Na2Ba2UO2S4 (space group P-1), +1.2% axial strain in the [001] direction | PBEsol (remark: doubtful) | electron effective mass 6.34 m_e
CsKS (space group Pnma) | PBEsol | hole mass (harmonic mean over directions) 1.562 m_e | shear modulus (Hill average) 9.71 GPa | Young's modulus (Hill average) 25.07 GPa | Poisson's ratio (Hill average) 0.290 | longitudinal speed of sound in a polycrystal 3.130 km/s
PtPd8 (space group I4/mmm) | PET-OMAD-S (machine-learned potential) | lowest optical phonon at the zone centre (negative if imaginary) 116.2 cm⁻¹
VWGe (space group P4/nmm) | r2SCAN | volume 15.3 Å³/atom
Sr4Mg5La (space group P4/mmm) | HSE06 | density of states within about 0.2 eV of the Fermi level 0.826 states/eV per atom
C2H6S2 (space group P212121) | r²SCAN+D3(BJ) | electron effective mass 1.46 m_e
ZrPt6Cu (space group P4/mmm), at 4 GPa | PET-MAD-S 1.6 (machine-learned potential) | volume 15.1 Å³/atom
Al8PAs3Sb4 (space group C2), +0.75% uniaxial strain along [010] | r2SCAN | electron effective mass 0.34 m_e
MnCuCo4Sn2 (space group P4/mmm), +1.5% biaxial strain in the (001) plane, other dimensions held | LDA | density of states within about 0.4 eV of the Fermi level 1.065 states/eV per atom | spin polarisation near the Fermi level -11.90 % | largest spin moment on one atom 2.911 μB
ZnSe (space group P63mc), in the unit cell of ZnS | LC-ωPBE | calculated smallest direct gap 7.688 eV [lab value: unstrained ZnSe (F-43m): band gap 2.67 eV (300 K, direct)]
ordered Sc0.125In0.75Ga0.125N (space group P3m1) | revTPSS | onset of strong absorption (10 per μm) 2.071 eV | reflectance at 589 nm 22.53 % | refractive index at 589 nm 2.710 | extinction coefficient at 589 nm 0.480 | refractive index at 193 nm 1.968 | extinction coefficient at 193 nm 1.330
Mo3TaSe8 (space group P-3m1) | LDA | calculated band gap 0.00 eV
Ni6CuCo (space group P4/mmm) | PBEsol | density of states within about 0.2 eV of the Fermi level 1.131 states/eV per atom | spin polarisation near the Fermi level -70.31 % | largest spin moment on one atom 1.747 μB | magnetocrystalline anisotropy (positive for an easy axis) 0.080 meV/atom | magnetocrystalline anisotropy per volume (positive for an easy axis) 1.220 MJ/m³ | orbital moment of the most magnetic element 0.083 μB
MoIr3 (space group Cmcm) | LDA (remark: doubtful: it includes the strain energy of another functional's geometry) | formation energy -0.37 eV/atom
Zr4WMn5 (space group P4/mmm) | PET-OMat-S (machine-learned potential) | shear modulus (Hill average) 58.13 GPa | Young's modulus (Hill average) 154.5 GPa | elastic constant C11 293.9 GPa | elastic constant C12 93.12 GPa | elastic constant C13 82.54 GPa | elastic constant C33 254.5 GPa
rock-salt ScSe | rSCAN | density of states within about 0.2 eV of the Fermi level 0.609 states/eV per atom | mean Fermi velocity 6.602 10⁵ m/s
CsGdTe2 (space group P63/mmc) | PBEsol | hole mass (harmonic mean over directions) 0.374 m_e | largest spin moment on one atom 6.769 μB
Ga4Se3S (space group P63mc) | rev-vdW-DF2 | formation energy -0.60 eV/atom
ordered Mg0.5Cd0.5S0.25Se0.5Te0.25 (space group Amm2) | vdW-DF-C09 | volume 28.2 Å³/atom
C40 TiSi2 (space group P6222), at 4.5 GPa | HSE06 | density of states within about 0.2 eV of the Fermi level 0.300 states/eV per atom
C6H7N3O3 (space group P21/c), +1.6% biaxial strain in the (001) plane, other dimensions held | optB88-vdW (remark: doubtful) | electron effective mass 5.05 m_e
Zr2TiPtSe8 (space group P2/m), pressure: 2 GPa | r²SCAN+D3(BJ) | density of states within about 0.4 eV of the Fermi level 0.179 states/eV per atom
ScMnAu2 (space group P4/mmm) | PBEsol (remark: not the ground state) | density of states within about 0.2 eV of the Fermi level 0.869 states/eV per atom | mean Fermi velocity 4.117 10⁵ m/s | spin polarisation near the Fermi level -30.86 % | largest spin moment on one atom 3.712 μB | orbital moment of the most magnetic element 0.005 μB
Re2IrNi3Ga2 (space group P-4m2), on the lattice of Mn2IrNi3Ga2 | HSE06 | calculated band gap 0.00 eV
GaAsO4 (space group P21/c) | HSE06 | calculated band gap 3.07 eV
Ba2Pb4HfO8 (space group I4/mmm), at 9 GPa | HSE06 | change in volume -7.937 %
HgZn4S2Te3 (space group Cm), -2.25% biaxial strain in the (001) plane | HSE06 | calculated band gap 1.46 eV
Cs3ScF6 (space group Fm-3m), on the lattice of Cs3TbF6 | r2SCAN | electron effective mass 0.49 m_e
Ba2Bi2O5 (space group P21/c) | r2SCAN | onset of strong absorption (10 per μm) 3.423 eV | reflectance at 589 nm 16.64 % | refractive index at 589 nm 2.378 | extinction coefficient at 589 nm 0.000 | refractive index at 193 nm 1.988 | extinction coefficient at 193 nm 1.331
Ti2Cu3 (space group P4/nmm), +2.4% biaxial strain in the (001) plane | r²SCAN+D3(BJ) | density of states within about 0.2 eV of the Fermi level 0.339 states/eV per atom | spin polarisation near the Fermi level -6.26 % | largest spin moment on one atom 0.315 μB | energy relative to the unstrained cell 11.33 meV/atom | mean in-plane stress, positive in tension 5.662 GPa
UAsTe (space group P4/nmm) | LDA | magnetic moment 0.73 μB/atom [lab value: UAsTe (I4/mmm): saturation moment per atom 0.43 μB (magnetization)]
CdAuF5 (space group P-1), -2.25% (001) biaxial strain | HSE06 | calculated band gap 4.24 eV